| Formula | Symmetry | System | Method | Average volume per atom [Å3/atom] | experiment |
|---|---|---|---|---|---|
| PtTa | No. 221 | - | GAM | 17.1 | - |
| AgHg2InSe2S2 | P1 | - | GGA-PBEsol | 26.3 | - |
| NiCoFe2 | No. 139 | - | EAM (force field) | 11.4 | - |
| FePd2Ni | No. 123 | - | EAM (force field) | 13.3 | - |
| ZnMgC | No. 93 | - | GGA-PBEsol | 12.1 | - |
| AlCo4Mn3 | No. 65 | Cmmm order with 42% unlike pairs | GGA-PBEsol | 11.1 | - |
| NbLa4Se2S | No. 69 | - | r²SCAN | 28.3 | - |
| AgAuNiSn | P3m1 | at 5 GPa | LDA | 16.0 | - |
| Ti4PtS10 | C2/m | - | r²SCAN+rVV10 | 19.3 | - |
| La4GeTeSe2 | No. 139 | - | GGA-PBEsol | 29.3 | - |
| PdTi | No. 129 | - | GGA-PBEsol | 15.3 | PdTi (Pm-3m): volume = 16.08 Å³/atom (diffraction) |
| In2Ru8NbSc5 | No. 10 | - | HSE | 16.1 | - |
| RhV | No. 123 | - | rMS-RPBEl | 13.5 | volume = 13.58 Å³/atom (diffraction) |
| Cu2RbCsSSe | No. 38 | - | HSE | 34.5 | - |
| Sn2Rh | No. 225 | - | LDA | 20.5 | Sn2Rh (I4/mcm): volume = 19.37 Å³/atom (diffraction) |
| Y2Ni4AlSi3 | P-4m2 | +1.6% biaxial strain in the (001) plane | r²SCAN | 15.2 | - |
| Al4Nb2La | No. 139 | - | MACE-MPA-0 (machine-learned potential) | 19.4 | - |
| Al5InPAs5 | No. 156 | - | SevenNet-0 (machine-learned potential) | 24.0 | - |
| NbAl2BaO6 | No. 121 | - | MACE-MPA-0 (machine-learned potential) | 11.1 | - |
| NiRu5W2 | No. 38 | - | MACE-MPA-0 (machine-learned potential) | 14.1 | - |
| Zn2BeCd3Se6 | P3m1 | - | HSE | 24.9 | - |
| TiZrHfSiS8 | No. 82 | - | GGA-PBEsol | 18.8 | - |
| Ti2Ni3 | Cmcm | +3% uniaxial strain along [100] | GGA-PBEsol | 12.6 | - |
| RhLiSi2 | No. 129 | - | SevenNet-l3i5 (machine-learned potential) | 14.0 | - |
| AuIr3Y4 | No. 123 | at 1.5 GPa | GGA-PBEsol | 19.9 | - |
| double perovskite TaAlSr2O6 | No. 225 | - | r²SCAN | 11.8 | - |
| TeSe2 | No. 92 | - | GGA-PBEsol | 29.3 | - |
| AgPt6Zr | No. 123 | -2.4% biaxial strain in the (001) plane | MS-PBEl | 15.3 | - |
| Cd5Mg2Te7 | No. 160 | +1.5% biaxial strain in the (0001) plane | HSE | 35.5 | - |
| NbGe2 | No. 139 | - | MACE-MPA-0 (machine-learned potential) | 16.7 | - |
| ZnCdTl2F6 | No. 225 | - | r²SCAN | 15.5 | - |
| Bi6Sc3Y5As2 | No. 166 | - | GGA-PBEsol | 27.3 | - |